| crystal | symmetry | observed | method | remark | average volume per atom [A^3/atom] |
|---|---|---|---|---|---|
| Ag2BaS4Sn | I222, #23 | volume = 24.78 Å³/atom (diffraction) | rVV10 | - | 26 |
| BRe3 | Cmcm, #63 | volume = 12.21 Å³/atom (diffraction) | r2SCANh | - | 12 |
| zinc-blende CuCl | F-43m | volume = 19.90 Å³/atom (diffraction) | revTPSS | - | 19 |
| As2Mn2Zn | P-3m1, #164 | volume = 19.13 Å³/atom (diffraction) | BEEF-vdW | - | 17 |
| TbScO3 | Pnma | volume = 12.39 Å³/atom (diffraction) | optB86b-vdW | - | 12 |
| Co2SiTi | Fm-3m, #225 | - | PET-OMATPES (a learned potential that was trained on r2SCAN), at its own relaxed structure and not DFT's | - | 12 |
| dolomite (calcium magnesium dicarbonate) | - | volume = 10.67 Å³/atom (diffraction) | PBE+D3 | - | 11 |
| CsCl-type InPd | - | - | r²SCAN | - | 17 |
| titanium aluminium carbide 312 MAX phase | - | - | revPBE+D3 | - | 12 |
| rock-salt baria | Fm-3m, #225 | - | BEEF-vdW | - | 22 |
| Ti4O7 | P-1 | volume = 10.57 Å³/atom (diffraction) | HSEsol | - | 10 |
| L21 InPd2Zr | - | - | optB88-vdW | - | 18 |
| A15 Nb3Al | Pm-3n | - | SCAN | - | 17 |
| B19 TiPt | Pmma | TiPt (Pm-3m): volume = 16.26 Å³/atom (diffraction) | revTPSS | - | 15 |
| alpha-CsCl | Pm-3m | volume = 35.04 Å³/atom (diffraction) | revTPSS | - | 36 |
| strontium selenate | P2_1/c, #14 | volume = 14.52 Å³/atom (diffraction) | LDA | - | 14 |
| LBO (LBO) | - | volume = 9.02 Å³/atom (148 K, diffraction) | AM05 | - | 9 |
| rock-salt lanthanum monotelluride | Fm-3m, #225 | volume = 33.11 Å³/atom (diffraction) | AM05 | - | 33 |
| Na2O11Ta4 | R-3c, #167 | volume = 11.92 Å³/atom (293 K, diffraction) | vdW-DF3-opt2 | - | 12 |
| Heusler Pd2TiSn | Fm-3m | - | PET-OMATPES (a learned potential that was trained on r2SCAN), at its own relaxed structure and not DFT's | - | 17 |
| ordered Mg0.75Cd0.25 | P6_3/mmc, #194 | - | BLYP | - | 23 |
| δ3-molybdenum mononitride | - | volume = 10.01 Å³/atom (diffraction) | PBE+U | - | 11 |
| CsCuS6 | P-1 | volume = 25.24 Å³/atom (diffraction) | revPBE | it relaxed far from the starting structure | 37 |
| α-tungsten monocarbide | - | volume = 10.32 Å³/atom (diffraction) | PBEsol | - | 10 |